crystal; space group; theory; HSE06 volume at room temperature including vibrational effects [Å^3/atom]; fraction of the positive contribution to thermal expansion canceled by modes with negative Grüneisen parameters at room temperature (HSE06) [%]; expt.
SmRhO3; Pnma; first-order quasi-harmonic phonons in HSE06 (with r2SCAN's k-mesh correction); 11.86; 0.00; volume = 11.81 Å³/atom (294 K, diffraction)